DFT results

Crystal & Symmetry & Case & Functional & Remark & Result & experimental value \\
\hline
RuB2 & Pmmn & Al substituting for B, 1 in 16 & HSE06 hybrid DFT & - & D(E) averaged from about 0.4 eV below to about 0.4 eV above E$_F$ 0.157 states/eV per atom & - \\
tetragonal MgRh$_4$Zn$_2$Ge & #123 & Ni-for-Zn substitution (site 2 of 2), on 1 of 8 sublattice sites & r2SCAN meta-GGA & - & D(E) averaged from about 0.4 eV below to about 0.4 eV above E$_F$ 0.375 states/eV per atom; degree of spin polarisation around E$_F$ -12.17 %; cell spin magnetic moment 1.845 μ_B; maximum local spin moment 1.092 μ_B & - \\
(001)-oriented monoclinic Ti$_2$NbPd$_8$ surface & #12 & t$_{film}$ = 18.0 Å & optB88-vdW & doubtful: it includes the strain energy of another functional's geometry & E$_{surf}$ 2.01 J/m2 & - \\
trigonal ZrSnS$_2$Te$_2$ & #156 & Sb-for-Sn substitution (next to 6 Te), on 1 of 8 sublattice sites & HSE06 hybrid DFT & - & D(E) averaged from about 0.4 eV below to about 0.4 eV above E$_F$ 0.258 states/eV per atom & - \\
tetragonal CdHg$_2$ZnTe$_4$ & #115 & neutral Hg antisite on the Zn site, calculated in a cell of 32 atoms & HSE06 hybrid DFT & - & mean radial shift ⟨Δr⟩ of the defect's first neighbours (negative if inward) 0.132 angstrom; maximum change in position of a host atom 0.135 angstrom & - \\
monoclinic NaHClBr & #8 & - & PET-OMAD-S (machine-learned potential) & - & K$_0$ 13 GPa & - \\
stannite Cu2HgSiTe4 & I-42m & (100) surface, 6.1 Å film & SevenNet-0 (machine-learned potential) & - & E$_{surf}$ 0.30 J/m2 & - \\
rhombohedral CrTi$_3$TaC$_5$ & #160 & Hf-for-Ti substitution (site 3 of 3), on 1 of 12 sublattice sites & GGA-PBEsol & doubtful: the cells may differ in a second way, such as a distortion that only some of them made, so their differences needn't come from the stated change & ΔE$_{sub}$ -0.31 eV & - \\
cubic Rh$_2$CuGe & #225 & neutral Ge vacancy, 32-atom supercell, referenced to the pure elements & r2SCAN meta-GGA & doubtful & formation energy 3.48 eV & - \\
HfZr2TiN4 & I-4m2 & neutral N vacancy (next to 1 Hf, 2 Ti and 3 Zr), 32-atom cell & TM & - & D(E) averaged from about 0.4 eV below to about 0.4 eV above E$_F$ 0.396 states/eV per atom & - \\
tetragonal K$_2$OsO$_2$Cl$_4$ & #139 & - & GGA-PBEsol & - & mean atomic volume 23.4 Å^3/atom & volume = 23.76 Å³/atom (diffraction) \\
(110)-oriented tetragonal HfZr$_2$Cu surface & #123 & t$_{film}$ = 4.4 Å & r2SCAN meta-GGA & - & E$_{surf}$ 1.63 J/m2 & - \\
Th2Zn17-type Y$_2$Fe$_{17}$N$_3$ & - & - & HSE06 hybrid DFT & - & maximum local spin moment 3.234 μ_B & - \\
monoclinic TaNbP$_2$ & #5 & - & GGA-PBEsol & - & Hill shear modulus 121.4 GPa; aggregate Young's modulus Y (VRH) 305.6 GPa; Voigt-Reuss-Hill Poisson ratio ν$_{VRH}$ 0.259 & - \\
tetragonal RbCo$_2$Se$_2$ & #139 & - & GGA-PBEsol & - & calculated VBM–CBM gap 0.00 eV & - \\
trigonal Ta$_2$Mo$_2$S$_3$Se$_5$ & #156 & neutral S antisite on the Se site (site 1 of 5), 48-atom supercell, referenced to the pure elements & rVV10 & - & formation energy -0.53 eV & - \\